First-principles data

KrF3 (P21/c, monoclinic) (at p = 1 GPa) was studied in r2SCAN+D3(BJ), where its lowest zone-centre optic mode frequency (negative when imaginary) equals 39.24 1/cm.
Within PBE0-1/3, C2H6N10S2 (P-1, triclinic) (biaxially strained by -1% in the (001) plane) is found to have a calculated E_gap of 4.8 eV.
AgGdSe2 (I41md, tetragonal) (at p = 1.5 GPa) was studied in PBEsol, where its average volume per atom equals 23 Å³/atom.
Ca2SbPO6 (Cmcm, orthorhombic) was studied in PBEsol, where its conduction-band effective mass equals 0.88 m_0.
HgTe (P6422, hexagonal) was studied in vdW-DF2, where its calculated E_gap equals 0.0 eV. Experiment gives HgTe (F-43m) a band gap of 0.0 eV (300 K).
Within MEAM (force field), MnFe2 (Cmcm, orthorhombic) is found to have a lowest zone-centre optic mode frequency (negative when imaginary) of 107.8 1/cm.
Within HSEsol, GaInSe2 (P3m1, trigonal) is found to have a calculated minimum direct band gap of 1.224 eV and a harmonic average of the effective mass of holes over crystal directions of 0.286 m_0.
Within PBEsol, NiPd3Fe3Mn (Pmm2, orthorhombic) is found to have a density ρ of 9.709 g/cc, a mean nearest-neighbour distance of 2.568 Å, an a-axis length of 2.663 Å, a cell parameter along the b axis of 3.644 Å, a c lattice constant of 10.58 Å and a Pd-site bond length averaged over the 12 nearest neighbours of 2.641 Å.
SnAg2SrS3Se (P1, triclinic) (uniaxial strain ∥ [010]: +0.75%) was studied in PET-OMat-S (machine-learned potential), where its average volume per atom equals 26 Å³/atom.
Within HLE16, Zn2MgO3 (P-3m1, trigonal) (biaxially strained by -0.8% in the (0001) plane) is found to have a calculated minimum direct band gap of 3.113 eV. In the lab, Zn2MgO3 (alloy, P63mc) shows a band gap of 3.99 eV (film, optical transmission).
Rh2V5Ta (P-4m2, tetragonal) was studied in SCAN (remark: doubtful: the average over energy may be far from the value at the Fermi level itself, and can even change the other way), where its near-Fermi-level density of states (DOS, window half-width ≈ 0.2 eV) equals 0.652 states/eV per atom.
Cu5Ge (R32) was studied in PBEsol, where its lowest zone-centre optic mode frequency (negative when imaginary) equals 108.4 1/cm.